Compound, Symmetry, Case, Theory, Volume [Å³ per atom], measured
aluminium nitride (AlN), "Fm-3m, #225", -1.5% uniaxial deformation along [001], rVV10, 9, unstrained AlN (P63mc): volume 10.43 Å³/atom (diffraction)